DFT results

W$_6$CoPt intermetallic (P4/mmm) by BLYP (remark: doubtful) → atomic volume 15.9 Å³ per atom
Mn$_7$Co intermetallic (Cmmm) by DFT (PBEsol) → atomic volume 10.8 Å³ per atom
orthorhombic PdSi by DFT (PBE) → atomic volume 15.1 Å³ per atom [experiment: volume 14.51 Å³/atom (diffraction)]
α-Ge by rev-vdW-DF2 → atomic volume 23.5 Å³ per atom [experiment: volume 22.63 Å³/atom (298 K, diffraction)]